Computed values

W4MoN5 (#187), uniaxial [0001] strain of +1% by MACE-MPA-0 (machine-learned potential) → V/N 9.9 A^3/atom
TiMo3N4 (#10) by MACE-MPA-0 (machine-learned potential) → V/N 10.0 A^3/atom
Ti6AlSiC4 (#187), +1% (0001) biaxial strain by r²SCAN → V/N 12.5 A^3/atom
LaZn (Pm-3m) by GGA-PBE → V/N 26.7 A^3/atom; vs experiment: volume = 26.37 Å³/atom (diffraction)
bismuth tantalate (#65) by GGA-PBE → V/N 14.5 A^3/atom; vs experiment: BiTaO4 (Pnna): volume = 13.72 Å³/atom (diffraction)
LiBSe2 (#8), at a pressure of 15 GPa by PET-OMat-S (machine-learned potential) → V/N 14.9 A^3/atom
Co4GeSi3 (R3), at 6 GPa by GGA-PBEsol → V/N 10.6 A^3/atom
Hf2Ge (#140) by optB88-vdW → V/N 19.4 A^3/atom
silver antimony sulfide (#47), +2.4% (001) biaxial strain by GGA-PBEsol → V/N 24.4 A^3/atom; vs experiment: unstrained AgSbS2 (C2/c): volume = 23.17 Å³/atom (diffraction)
6R-calcium disilicide (#166), initial space group R-3m, form 2 by GGA-PBEsol → V/N 21.3 A^3/atom; vs experiment: CaSi2 (P-3m1): volume = 22.25 Å³/atom (diffraction)
rocksalt silver iodide by GGA-PBE → V/N 29.2 A^3/atom; vs experiment: AgI (P6mm): volume = 34.45 Å³/atom (diffraction)
wurtzite gallium phosphide by PBE+D2 → V/N 19.8 A^3/atom; vs experiment: GaP (F-43m): volume = 20.24 Å³/atom (diffraction)
Ga2Al2SbAs3 (#38) by GFN1-xTB (tight binding) → V/N 23.9 A^3/atom
In2AuGaP4 (Pmm2), -1.2% biaxial strain in the (100) plane by GGA-PBEsol → V/N 22.5 A^3/atom
Ag5PS4 (#36) by MACE-MPA-0 (machine-learned potential) → V/N 22.6 A^3/atom
Ga4Al4NP7 (Cm) by GFN1-xTB (tight binding) → V/N 20.8 A^3/atom